{"compound": "tetragonal Sr₂PbTiO₆", "space_group": "No. 99", "method": "PBEsol", "isotropic shear modulus μ (Hill approximation) [GPa]": 35.41, "aggregate Young's modulus Y (VRH) [GPa]": 92.35, "elastic stiffness c11 [GPa]": 194.1, "elastic stiffness c12 [GPa]": 98.66, "elastic stiffness c13 [GPa]": 78.84}
{"compound": "CsCl-type ruthenium monosilicide", "method": "r²SCAN", "isotropic shear modulus μ (Hill approximation) [GPa]": 116.5, "aggregate Young's modulus Y (VRH) [GPa]": 307.5, "elastic stiffness c11 [GPa]": 549.2, "elastic stiffness c12 [GPa]": 153.5, "elastic stiffness c44 [GPa]": 80.45, "νH": 0.320}
{"compound": "Y2InN3", "space_group": "P-3m1", "system": "at 10 GPa", "method": "PET-OMat-S (machine-learned potential)", "isotropic shear modulus μ (Hill approximation) [GPa]": 106.2, "aggregate Young's modulus Y (VRH) [GPa]": 269.0, "elastic stiffness c11 [GPa]": 350.8, "elastic stiffness c12 [GPa]": 123.5, "elastic stiffness c13 [GPa]": 115.0, "elastic stiffness c33 [GPa]": 321.2}
{"compound": "trigonal CuZn₂O₃", "space_group": "No. 156", "method": "SevenNet-0 (machine-learned potential)", "isotropic shear modulus μ (Hill approximation) [GPa]": 27.89, "aggregate Young's modulus Y (VRH) [GPa]": 77.96, "elastic stiffness c11 [GPa]": 170.7, "elastic stiffness c12 [GPa]": 121.4, "elastic stiffness c13 [GPa]": 96.57, "elastic stiffness c33 [GPa]": 173.7}
{"compound": "monoclinic barium disulfide", "space_group": "No. 15", "method": "PBEsol", "isotropic shear modulus μ (Hill approximation) [GPa]": 13.59, "aggregate Young's modulus Y (VRH) [GPa]": 36.65, "νH": 0.348, "polycrystalline longitudinal sound velocity [km/s]": 3.845, "vt (polycrystal) [km/s]": 1.855, "Debye characteristic temperature from elastic data [K]": 203.9}
{"compound": "SrGaGeH", "space_group": "P3m1", "method": "r²SCAN", "isotropic shear modulus μ (Hill approximation) [GPa]": 43.11, "aggregate Young's modulus Y (VRH) [GPa]": 101.9, "elastic stiffness c11 [GPa]": 143.2, "elastic stiffness c12 [GPa]": 33.48, "elastic stiffness c13 [GPa]": 21.49}
{"compound": "cubic WNi₂Cu", "space_group": "No. 225", "method": "EAM (force field)", "isotropic shear modulus μ (Hill approximation) [GPa]": 37.84, "aggregate Young's modulus Y (VRH) [GPa]": 105.4, "elastic stiffness c11 [GPa]": 170.4, "elastic stiffness c12 [GPa]": 161.0, "elastic stiffness c44 [GPa]": 104.5, "νH": 0.393}
{"compound": "CoCu4O5", "space_group": "P3m1", "method": "PET-OMat-S (machine-learned potential)", "isotropic shear modulus μ (Hill approximation) [GPa]": 19.09, "aggregate Young's modulus Y (VRH) [GPa]": 54.62, "elastic stiffness c11 [GPa]": 152.4, "elastic stiffness c12 [GPa]": 119.4, "elastic stiffness c13 [GPa]": 107.8, "elastic stiffness c33 [GPa]": 214.7}
{"compound": "SnOS", "space_group": "P213", "method": "PBEsol", "isotropic shear modulus μ (Hill approximation) [GPa]": 19.17, "aggregate Young's modulus Y (VRH) [GPa]": 54.30, "elastic stiffness c11 [GPa]": 134.3, "elastic stiffness c12 [GPa]": 95.37, "elastic stiffness c44 [GPa]": 18.98}
{"compound": "tetragonal Ba₃ZrPb₂O₉", "space_group": "No. 123", "method": "MACE-MPA-0 (machine-learned potential)", "isotropic shear modulus μ (Hill approximation) [GPa]": 61.49, "aggregate Young's modulus Y (VRH) [GPa]": 156.1, "elastic stiffness c11 [GPa]": 212.1, "elastic stiffness c12 [GPa]": 62.38, "elastic stiffness c13 [GPa]": 63.09, "elastic stiffness c33 [GPa]": 215.0}
{"compound": "tetragonal Y₂MnFePb₂", "space_group": "No. 115", "method": "PET-OMat-S (machine-learned potential)", "isotropic shear modulus μ (Hill approximation) [GPa]": 20.45, "aggregate Young's modulus Y (VRH) [GPa]": 55.51, "elastic stiffness c11 [GPa]": 88.52, "elastic stiffness c12 [GPa]": 51.97, "elastic stiffness c13 [GPa]": 49.25, "elastic stiffness c33 [GPa]": 107.1}
{"compound": "trigonal Ce₂S₂Te", "space_group": "No. 164", "method": "SevenNet-0 (machine-learned potential)", "isotropic shear modulus μ (Hill approximation) [GPa]": 19.53, "aggregate Young's modulus Y (VRH) [GPa]": 51.72, "elastic stiffness c11 [GPa]": 75.75, "elastic stiffness c12 [GPa]": 48.03, "elastic stiffness c13 [GPa]": 33.32, "elastic stiffness c33 [GPa]": 65.69}
{"compound": "hexagonal BiTeF", "space_group": "No. 186", "method": "PET-MAD-S 1.6+D3(BJ) (machine-learned potential)", "isotropic shear modulus μ (Hill approximation) [GPa]": 10.70, "aggregate Young's modulus Y (VRH) [GPa]": 28.79, "elastic stiffness c11 [GPa]": 78.02, "elastic stiffness c12 [GPa]": 30.81, "elastic stiffness c13 [GPa]": 16.43, "elastic stiffness c33 [GPa]": 30.91}
{"compound": "GaNbO4", "space_group": "P21/c", "method": "MACE-MPA-0 (machine-learned potential)", "isotropic shear modulus μ (Hill approximation) [GPa]": 83.61, "aggregate Young's modulus Y (VRH) [GPa]": 221.8, "νH": 0.327, "polycrystalline longitudinal sound velocity [km/s]": 7.311, "vt (polycrystal) [km/s]": 3.709, "Debye characteristic temperature from elastic data [K]": 568.5}
{"compound": "tetragonal NaAgHgTe₂", "space_group": "No. 115", "method": "PET-OMAD-S (machine-learned potential)", "isotropic shear modulus μ (Hill approximation) [GPa]": 12.29, "aggregate Young's modulus Y (VRH) [GPa]": 33.20, "elastic stiffness c11 [GPa]": 57.14, "elastic stiffness c12 [GPa]": 20.89, "elastic stiffness c13 [GPa]": 31.14, "elastic stiffness c33 [GPa]": 54.73}
{"compound": "tetragonal PbCaV₂O₆", "space_group": "No. 123", "method": "SevenNet-0 (machine-learned potential)", "isotropic shear modulus μ (Hill approximation) [GPa]": 47.18, "aggregate Young's modulus Y (VRH) [GPa]": 128.2, "elastic stiffness c11 [GPa]": 177.3, "elastic stiffness c12 [GPa]": 121.5, "elastic stiffness c13 [GPa]": 140.7, "elastic stiffness c33 [GPa]": 225.4}
{"compound": "rutile TiO2", "space_group": "P42/mnm", "method": "rigid-ion Morse (force field)", "isotropic shear modulus μ (Hill approximation) [GPa]": 131.7, "aggregate Young's modulus Y (VRH) [GPa]": 331.0, "elastic stiffness c11 [GPa]": 348.0, "elastic stiffness c12 [GPa]": 160.4, "elastic stiffness c13 [GPa]": 144.8, "elastic stiffness c33 [GPa]": 456.6, "experiment": "shear modulus 115 GPa (rutile), Young's modulus 283 GPa (rutile, ceramic), C11 273 GPa (rutile, single crystal, 293 K), C12 176 GPa (rutile, single crystal, 293 K), C13 149 GPa (rutile, single crystal, 293 K), C33 484 GPa (rutile, single crystal, 293 K)"}
{"compound": "rhombohedral Ca₂TiGeO₆", "space_group": "No. 146", "method": "MACE-MPA-0 (machine-learned potential)", "isotropic shear modulus μ (Hill approximation) [GPa]": 58.24, "aggregate Young's modulus Y (VRH) [GPa]": 152.8, "elastic stiffness c11 [GPa]": 258.7, "elastic stiffness c12 [GPa]": 120.0, "elastic stiffness c13 [GPa]": 67.38, "elastic stiffness c33 [GPa]": 209.0}
{"compound": "tetragonal Sc₂YAlN₄", "space_group": "No. 123", "method": "PET-OMat-S+D3(BJ) (machine-learned potential)", "isotropic shear modulus μ (Hill approximation) [GPa]": 143.0, "aggregate Young's modulus Y (VRH) [GPa]": 342.1, "elastic stiffness c11 [GPa]": 377.2, "elastic stiffness c12 [GPa]": 69.42, "elastic stiffness c13 [GPa]": 100.7, "elastic stiffness c33 [GPa]": 393.5}
{"compound": "rhombohedral Hf₃Ge₃N₈", "space_group": "No. 166", "method": "PET-OMAD-S (machine-learned potential)", "isotropic shear modulus μ (Hill approximation) [GPa]": 123.3, "aggregate Young's modulus Y (VRH) [GPa]": 310.7, "elastic stiffness c11 [GPa]": 394.8, "elastic stiffness c12 [GPa]": 125.8, "elastic stiffness c13 [GPa]": 115.8, "elastic stiffness c33 [GPa]": 439.6}
{"compound": "coloradoite (mercury(II) telluride)", "method": "r²SCAN", "remark": "doubtful", "isotropic shear modulus μ (Hill approximation) [GPa]": 13.37, "aggregate Young's modulus Y (VRH) [GPa]": 36.12, "elastic stiffness c11 [GPa]": 50.18, "elastic stiffness c12 [GPa]": 35.33, "elastic stiffness c44 [GPa]": 19.82, "νH": 0.350, "experiment": "shear modulus 14.6 GPa (290 K, Hill average from single-crystal stiffnesses), Young's modulus 39.4 GPa (290 K, Hill average from single-crystal stiffnesses), C11 54.8 GPa (zincblende, 290 K), C12 36.6 GPa (cubic), C44 22.2 GPa, Poisson's ratio 0.35 (290 K, Hill average from single-crystal stiffnesses)"}
{"compound": "CsCuCl3", "space_group": "Pm-3m", "method": "PBE", "remark": "doubtful", "isotropic shear modulus μ (Hill approximation) [GPa]": 18.08, "aggregate Young's modulus Y (VRH) [GPa]": 45.90, "elastic stiffness c11 [GPa]": 50.56, "elastic stiffness c12 [GPa]": 24.45, "elastic stiffness c44 [GPa]": 22.49, "νH": 0.269}
{"compound": "orthorhombic SiGe", "space_group": "No. 44", "method": "r²SCAN", "isotropic shear modulus μ (Hill approximation) [GPa]": 63.22, "aggregate Young's modulus Y (VRH) [GPa]": 151.8, "νH": 0.201, "empirical-model Hv [GPa]": 9.546, "polycrystalline longitudinal sound velocity [km/s]": 6.566}
{"compound": "trigonal Zn₂SSe", "space_group": "No. 156", "method": "PET-MAD-S 1.6 (machine-learned potential)", "isotropic shear modulus μ (Hill approximation) [GPa]": 32.05, "aggregate Young's modulus Y (VRH) [GPa]": 83.01, "elastic stiffness c11 [GPa]": 112.8, "elastic stiffness c12 [GPa]": 50.06, "elastic stiffness c13 [GPa]": 38.09, "elastic stiffness c33 [GPa]": 129.3}
{"compound": "LaAg", "space_group": "Pm-3m", "method": "PET-OMAD-S (machine-learned potential)", "isotropic shear modulus μ (Hill approximation) [GPa]": 8.74, "aggregate Young's modulus Y (VRH) [GPa]": 24.92, "elastic stiffness c11 [GPa]": 59.01, "elastic stiffness c12 [GPa]": 54.02, "elastic stiffness c44 [GPa]": 18.82, "νH": 0.425, "experiment": "C11 60.3 GPa (270 K, elastic constant measurement), C12 43.2 GPa (270 K, elastic constant measurement), C44 20.9 GPa (270 K, elastic constant measurement)"}
{"compound": "trigonal SiSSe", "space_group": "No. 156", "method": "rev-vdW-DF2", "isotropic shear modulus μ (Hill approximation) [GPa]": 29.18, "aggregate Young's modulus Y (VRH) [GPa]": 71.51, "elastic stiffness c11 [GPa]": 175.0, "elastic stiffness c12 [GPa]": 41.69, "elastic stiffness c13 [GPa]": 10.27}
{"compound": "monoclinic PtNi₅", "space_group": "No. 12", "method": "EAM (force field)", "isotropic shear modulus μ (Hill approximation) [GPa]": 77.23, "aggregate Young's modulus Y (VRH) [GPa]": 205.5}
{"compound": "zinc-blende gallium mononitride", "space_group": "No. 216", "method": "r²SCAN", "isotropic shear modulus μ (Hill approximation) [GPa]": 107.9, "aggregate Young's modulus Y (VRH) [GPa]": 272.8, "elastic stiffness c11 [GPa]": 274.3, "elastic stiffness c12 [GPa]": 152.4, "elastic stiffness c44 [GPa]": 158.0, "experiment": "C11 285 GPa (4.7 K, picosecond acoustics); GaN (F-43m): Young's modulus 293 GPa (film, Berkovich nanoindentation), C12 149 GPa (film, 515 nm, 295 K, surface Brillouin scattering), C44 157.7 GPa (film, 515 nm, 295 K, surface Brillouin scattering); GaN (P63mc): shear modulus 123 GPa (isotropic average of measured elastic constants)"}
{"compound": "SnCSi", "space_group": "C2/m", "method": "PET-OMat-S (machine-learned potential)", "isotropic shear modulus μ (Hill approximation) [GPa]": 67.31, "aggregate Young's modulus Y (VRH) [GPa]": 166.0}
{"compound": "orthorhombic Ni₂Ag₃Cu₂Ga", "space_group": "No. 47", "method": "PET-OMat-S (machine-learned potential)", "isotropic shear modulus μ (Hill approximation) [GPa]": 39.11, "aggregate Young's modulus Y (VRH) [GPa]": 106.2, "νH": 0.358, "polycrystalline longitudinal sound velocity [km/s]": 4.331, "vt (polycrystal) [km/s]": 2.038, "Debye characteristic temperature from elastic data [K]": 282.9}
{"compound": "rhombohedral Cd₆HgTe₇", "space_group": "No. 160", "method": "Stillinger-Weber (force field)", "isotropic shear modulus μ (Hill approximation) [GPa]": 19.06, "aggregate Young's modulus Y (VRH) [GPa]": 49.76, "elastic stiffness c11 [GPa]": 70.20, "elastic stiffness c12 [GPa]": 30.05, "elastic stiffness c13 [GPa]": 27.52, "elastic stiffness c33 [GPa]": 72.66}
{"compound": "GeSiO2S2", "space_group": "C2", "method": "PBEsol", "isotropic shear modulus μ (Hill approximation) [GPa]": 21.35, "aggregate Young's modulus Y (VRH) [GPa]": 52.48}